Simulation summary

tetragonal Ru5AgCo4 (P4/mmm), +2% [100] uniaxial strain, lateral dimensions fixed
functional: HSE06
computed band-gap energy: 0.00 eV

In2SSe2 (Immm)
functional: PET-OMat-S (machine-learned potential)
Hill-averaged shear modulus GH: 21.53 GPa
isotropic Young's modulus in the Voigt–Reuss–Hill (VRH) scheme: 54.64 GPa
VRH Poisson's ratio: 0.269
longitudinal wave speed cL in a polycrystal: 3.559 km s⁻¹
vt (polycrystal): 2.001 km s⁻¹
ΘD (elastic): 224.0 K

Ga4PAsSb2 (Amm2)
functional: HSE06
volume: 25.1 Å³ per atom

tetragonal AuMoZr2 (P4/mmm)
functional: r2SCAN
volume: 19.2 Å³ per atom

trigonal PtZnF6 (P-31c)
functional: HSE06
remark: doubtful
harmonic average of the effective mass of holes over crystal directions: 5.253 mₑ

orthorhombic-I zirconium dioxide (Pbca), under +1.5% shear between [010] and [001]
functional: HSE06
computed minimum direct band gap: 5.533 eV
observed: unstrained ZrO2 (monoclinic, P21/c): smallest direct gap = 5.3 eV (electron energy loss spectroscopy)

CaZnO2 (Pmmn), +2.4% biaxial strain in the (001) plane
functional: vdW-DF2
effective mass of electrons: 0.32 mₑ

monoclinic PtTaS2Se2 (P2/m), P = 8 GPa
functional: r2SCAN+D3(BJ)
volume: 18.4 Å³ per atom

defect pyrochlore lead metastannate, P = 6 GPa
functional: HSE06
volume: 14.3 Å³ per atom
observed: PbSnO3 (Fd-3m) at ambient pressure: volume = 15.39 Å³/atom (diffraction)

orthorhombic Nb2MgS4 (Imm2), P = 4 GPa
functional: SG4
ΘD (elastic): 349.9 K

orthorhombic RbCNS (Pbcm), with the lattice vectors of KCNS
functional: LDA
remark: doubtful
effective mass of electrons: 1.18 mₑ

cubic AlCu (Pm-3m)
functional: r2SCAN
remark: without LO-TO splitting
highest phonon wavenumber at q = 0 (without LO–TO splitting): 265 cm^-1

monoclinic In6N3As2Sb (Cm)
functional: r2SCAN
average DOS within approximately ±0.4 eV of the Fermi level: 0.093 states/eV per atom

monoclinic C6H6Te6 (P21/c)
functional: r2SCAN+D3(BJ)
remark: doubtful
effective mass of electrons: 2.07 mₑ

CaAg2Ga3 (P6/mmm)
functional: PET-OMAD-S (machine-learned potential)
volume: 18.7 Å³ per atom

tetragonal InCo2Nb2 (P4/mbm)
functional: r2SCAN
volume: 15.2 Å³ per atom

hexagonal ordered TiSe1.5Te0.5 (P-6m2), +2.4% strain applied along the [0001] axis
functional: r2SCAN+D3(BJ)
average DOS within approximately ±0.4 eV of the Fermi level: 0.531 states/eV per atom
ΔE vs. the undeformed cell: 0.934 meV/atom
uniaxial stress (+ tensile, − compressive): 0.643 GPa

cubic PuB12 (plutonium dodecaboride) (Fm-3m), +3% [001] uniaxial strain, lateral dimensions fixed
functional: HSE06
average DOS within approximately ±0.4 eV of the Fermi level: 0.107 states/eV per atom
spin polarisation of the electronic states near the Fermi level: 17.32 %
largest local magnetic moment (spin contribution): 4.326 μ_B

monoclinic BiAgRbCs (P21/m)
functional: HSE06
volumetric mass density: 5.181 g cm⁻³
mean nearest-neighbour distance: 3.336 angstrom
lattice parameter a: 6.943 angstrom
lattice parameter b: 6.833 angstrom
c-axis length: 7.540 angstrom
interaxial angle β in the conventional cell: 106.4 deg

rhombohedral CdAg2AuSc4 (R-3m)
functional: r2SCAN
volume: 20.2 Å³ per atom

trigonal ZnHg5S4Te2 (P3m1)
functional: PET-MAD-S 1.6+D3(BJ) (machine-learned potential)
second-order elastic constant C44: 11.66 GPa
VRH Poisson's ratio: 0.379
longitudinal wave speed cL in a polycrystal: 3.104 km s⁻¹
vt (polycrystal): 1.371 km s⁻¹
ΘD (elastic): 152.9 K

Ga2Al2NSb3 (P3m1), on the lattice of Ga2Al2NAs3
functional: HSE06
average DOS within approximately ±0.2 eV of the Fermi level: 0.079 states/eV per atom

C26H8I2F14N2O4 (P-1)
functional: LDA
computed minimum direct band gap: 1.606 eV

KTaO3 (Pm-3m), +2% biaxial strain in the (110) plane
functional: PBEsol
ΔE vs. the undeformed cell: 11.88 meV/atom
mean in-plane normal stress in the tension-positive convention: 7.438 GPa

tetragonal Gd2CuO4 (gadolinium cuprate) (I4/mmm), P = 4 GPa
functional: HSE06
remark: doubtful: a missing or small moment may come from starting with too little spin, or none
magnetic moment per atom: 1.99 μ_B/atom

cubic V2U (Fd-3m), +4.5% [001] uniaxial strain, lateral dimensions fixed
functional: HISS
computed band-gap energy: 0.00 eV

hexagonal InCoY3S7 (P63)
functional: PBEsol
volume: 20.0 Å³ per atom

trigonal TaSn2Al3Ca3O14 (P321)
functional: r2SCAN
effective mass of electrons: 0.51 mₑ

orthorhombic TiZrRb4As4 (I222)
functional: PET-OMat-S (machine-learned potential)
Hill-averaged shear modulus GH: 8.19 GPa
isotropic Young's modulus in the Voigt–Reuss–Hill (VRH) scheme: 21.45 GPa
VRH Poisson's ratio: 0.309
longitudinal wave speed cL in a polycrystal: 2.897 km s⁻¹
vt (polycrystal): 1.522 km s⁻¹
ΘD (elastic): 152.5 K

tetragonal Pt2Nb3 (I4/mmm)
functional: PET-MAD-S 1.6 (machine-learned potential)
formation enthalpy: -0.47 eV atom⁻¹

NiGaSi2O6 (R3), R3 order with 46% unlike pairs
functional: HSE06
computed band-gap energy: 0.00 eV

BaAg2GeSe4 (I-42m), on the lattice of BaAg2SiSe4
functional: r2SCAN+rVV10
computed minimum direct band gap: 0.835 eV
observed: unstrained BaAg2GeSe4 (I222): band gap = 1.57 eV (298 K, diffuse reflectance)